First-principles data

CO2 [P42/mnm, no. 136], pressurized to 4 GPa
functional: rVV10
remark: without LO-TO splitting
top zone-centre optical mode: 2284 1/cm
experiment: CO2 (alpha-CO2 (cubic), Pa-3): highest zone-centre phonon = 2344 cm⁻¹ (film, 65 K, infrared transmission spectroscopy)

PbGe8Si3 [P3m1, no. 156], pressurized to 1 GPa
functional: DFT-r2SCAN
remark: without LO-TO splitting
top zone-centre optical mode: 396 1/cm

Mg2NCl [P63/mmc, no. 194]
functional: DFT-r2SCAN
remark: without LO-TO splitting
top zone-centre optical mode: 601 1/cm

CdAuNi2 [P4/mmm, no. 123], uniaxial strain ∥ [100]: +1%
functional: BEEF-vdW
remark: without LO-TO splitting
top zone-centre optical mode: 205 1/cm

Mg2Zn3Se4Te [R3m], -3.6% uniaxial strain along [1-100], other dimensions held
functional: SevenNet-l3i5 (machine-learned potential)
remark: without LO-TO splitting
top zone-centre optical mode: 312 1/cm

L12 TiCo3 [Pm-3m], -1.2% biaxial strain in the (111) plane
functional: DFT-PBEsol
remark: doubtful: the cells may be in different spin or electronic states, so their differences needn't come from the stated change; without LO-TO splitting
top zone-centre optical mode: 298 1/cm

Zn2SiO4 [I-42d, no. 122], pressurized to 9 GPa
functional: DFT-PBEsol
remark: without LO-TO splitting
top zone-centre optical mode: 953 1/cm

ordered In1.5Al0.5S3 [R3, no. 146]
functional: DFT (LDA)
remark: without LO-TO splitting
top zone-centre optical mode: 363 1/cm

Ti2AuAs3 [P-4m2, no. 115]
functional: DFT-PBEsol
remark: without LO-TO splitting
top zone-centre optical mode: 262 1/cm

Ba2SrSO6 [Fm-3m]
functional: optB88-vdW
remark: without LO-TO splitting
top zone-centre optical mode: 696 1/cm

Co2LaGe2 [I4/mmm, no. 139]
functional: DFT-HSE06
remark: without LO-TO splitting
top zone-centre optical mode: 294 1/cm

In2CaBaAsP [C2/m, no. 12]
functional: DFT-r2SCAN
remark: without LO-TO splitting
top zone-centre optical mode: 274 1/cm

In3Pd3Pt3Sc2Zr [Imm2, no. 44], (100) in-plane biaxial strain of +1%
functional: DFT-PBEsol
remark: without LO-TO splitting
top zone-centre optical mode: 220 1/cm

SnSi6C [P3m1, no. 156]
functional: DFT-PBEsol
remark: without LO-TO splitting
top zone-centre optical mode: 580 1/cm

In2Sr2Si2PN5 [P1, no. 1]
functional: DFT-r2SCAN
remark: without LO-TO splitting
top zone-centre optical mode: 899 1/cm

Pd8Pt2NbTa [C2/m, no. 12], uniaxial strain ∥ [100]: +3%
functional: CHGNet 0.3.0 (machine-learned potential)
remark: without LO-TO splitting
top zone-centre optical mode: 150 1/cm

PbAg2GeCl6 [R3, no. 146]
functional: DFT-HSE06
remark: without LO-TO splitting
top zone-centre optical mode: 277 1/cm

Cu7Si [Fm-3m, no. 225], uniaxial strain ∥ [110]: -0.5%
functional: GFN1-xTB (tight binding)
remark: without LO-TO splitting
top zone-centre optical mode: 168 1/cm

SnPdF6 [R-3, no. 148], (0001) in-plane biaxial strain of +1.5%
functional: DFT-PBEsol
remark: without LO-TO splitting
top zone-centre optical mode: 509 1/cm

Ga2FeS4 [P-42m, no. 111], with the lattice vectors of FeGa2Se4
functional: DFT-r2SCAN
remark: without LO-TO splitting
top zone-centre optical mode: 307 1/cm

HgCd6Se3Te4 [R3m, no. 160]
functional: DFT-r2SCAN
remark: without LO-TO splitting
top zone-centre optical mode: 189 1/cm

CrNb7 [Cmmm, no. 65]
functional: DFT-PBEsol
remark: without LO-TO splitting
top zone-centre optical mode: 241 1/cm

HgSb2Te2Cl2 [C2/m]
functional: DFT-PBEsol
remark: without LO-TO splitting
top zone-centre optical mode: 172 1/cm

Pb2Cd2S3Se [R-3m], +2.4% shear strain between [1-100] and [0001]
functional: DFT-PBEsol
remark: without LO-TO splitting
top zone-centre optical mode: 244 1/cm

ordered GaP0.75Sb0.25 [Amm2, no. 38], with the lattice vectors of In4P3Sb
functional: optPBE-vdW
remark: without LO-TO splitting
top zone-centre optical mode: 253 1/cm

Co3Mo [Pm-3m, no. 221]
functional: EAM (force field)
remark: without LO-TO splitting
top zone-centre optical mode: 289 1/cm

SiGe [P63mc]
functional: DFT-r2SCAN
remark: without LO-TO splitting
top zone-centre optical mode: 415 1/cm
experiment: Si0.5Ge0.5 (diamond-type random alloy, Fd-3m): highest zone-centre phonon = 490 cm⁻¹ (film, 300 K, Raman scattering)

PbMg2SiSb4 [I-4, no. 82], (001) in-plane biaxial strain of +0.8%
functional: DFT-PBEsol
remark: without LO-TO splitting
top zone-centre optical mode: 325 1/cm

CdSrBaAs2 [Cmc21, no. 36], (001) in-plane biaxial strain of -3%
functional: DFT-HSE06
remark: without LO-TO splitting
top zone-centre optical mode: 194 1/cm

InCsH4 [F-43m, no. 216]
functional: DFT-r2SCAN
remark: without LO-TO splitting
top zone-centre optical mode: 1687 1/cm

BaYB2O6 [R-3]
functional: DFT-PBEsol
remark: without LO-TO splitting
top zone-centre optical mode: 1234 1/cm

SbGa3N3As [P3m1, no. 156]
functional: DFT-PBEsol
remark: without LO-TO splitting
top zone-centre optical mode: 655 1/cm